formula & symmetry & case & functional & remark & formation energy [eV/atom] & experiment \\
\hline
TlMg$_{2}$Y$_{3}$ & P$\bar{3}$m1, No. 164 & - & PET-OMAD-S (machine-learned potential) & - & -0.25 & - \\
SnCuSc & F$\bar{4}$3m, No. 216 & - & LDA & - & -0.63 & - \\
BiLa$_{4}$Sb$_{3}$ & Pm$\bar{3}$m, No. 221 & - & PET-OMAD-S (machine-learned potential) & - & -1.02 & - \\
In$_{2}$Na & P6$_{3}$/mmc, No. 194 & - & r2SCAN & - & -0.23 & - \\
CsCl-type RhIn & Pm-3m & - & rev-vdW-DF2 & - & -0.38 & - \\
SrCd2Sb2 & P-3m1 & - & AM05 & - & -0.50 & - \\
InPdAu$_{2}$ & P3m1, No. 156 & - & LDA & - & -0.12 & - \\
MoWSi & R3m, No. 160 & - & PW91 & - & 0.20 & - \\
InBNSb & R3m & - & PET-OMAD-S (machine-learned potential) & - & 0.05 & - \\
B1 cadmium selenide & - & - & PBEsol & - & -0.46 & CdSe (P63mc): formation enthalpy = -136 kJ/mol \\
Ti2CN & R3m & - & BLYP & - & -1.01 & - \\
Al$_{2}$RhIr & P4/mmm, No. 123 & (1,1) superlattice & PBE & doubtful: it includes the strain energy of another functional's geometry & -0.94 & - \\
GaCu2 & I4/mmm & - & PBE & - & -0.07 & - \\
GaScPAs & R3m, No. 160 & - & LDA & - & -0.56 & - \\
Pt$_{5}$Ca & P6/mmm, No. 191 & - & WC & - & -0.50 & - \\
InAg$_{2}$Ti & Fm$\bar{3}$m, No. 225 & - & LDA & - & -0.08 & - \\
Ba$_{2}$NCl & R$\bar{3}$m, No. 166 & - & PET-OMAD-S (machine-learned potential) & - & -1.39 & - \\
TiHf$_{2}$C$_{3}$ & P$\bar{3}$m1, No. 164 & - & PBEsol & - & -0.96 & - \\
SnHfO$_{4}$ & I4$_{1}$/amd, No. 141 & - & LDA & doubtful: it includes the strain energy of another functional's geometry & -2.71 & - \\
YLiS$_{2}$ & R$\bar{3}$m, No. 166 & - & PET-OMAD-S (machine-learned potential) & - & -1.92 & - \\
Cd4Se3S & P-43m & - & PET-OMAD-S (machine-learned potential) & - & -0.58 & - \\
AuCuPd$_{2}$ & P3m1, No. 156 & - & PET-OMat-S (machine-learned potential) & - & -0.05 & - \\
AlGa$_{2}$P$_{2}$N & I$\bar{4}$m2, No. 119 & - & r2SCAN & - & -0.42 & - \\
MoHfSi & P3m1, No. 156 & - & PBEsol & - & -0.12 & - \\
IrZrSi$_{3}$ & I4mm, No. 107 & - & PW91 & doubtful: it includes the strain energy of another functional's geometry & -0.50 & - \\
PtAs$_{2}$ (platinum diarsenide) & Pa$\bar{3}$, No. 205 & - & WC & doubtful: it includes the strain energy of another functional's geometry & -0.46 & formation enthalpy = -176 kJ/mol, or -0.607 eV per atom (give or take 0.051, at 298 K, from decomposition pressures by torsion effusion) \\
B$_{2}$AlP$_{2}$Sb & I$\bar{4}$m2, No. 119 & - & PET-OMAD-S (machine-learned potential) & - & -0.04 & - \\
SnBeS$_{2}$ & P$\bar{4}$m2, No. 115 & - & PET-OMat-S (machine-learned potential) & - & -0.44 & - \\
Tl2CdCl4 & I4/mmm & - & r2SCAN & - & -1.24 & - \\
LaKO$_{2}$ & R$\bar{3}$m, No. 166 & - & LAK & doubtful: it includes the strain energy of another functional's geometry & -2.96 & - \\
V$_{2}$TiCN$_{2}$ & P$\bar{6}$m2, No. 187 & - & PBE & - & -0.90 & - \\
Sn$_{2}$Au & Fm$\bar{3}$m, No. 225 & - & r2SCAN & - & -0.03 & Sn2Au (Pbca): formation enthalpy = -10.14 kcal/mol (298.15 K) \\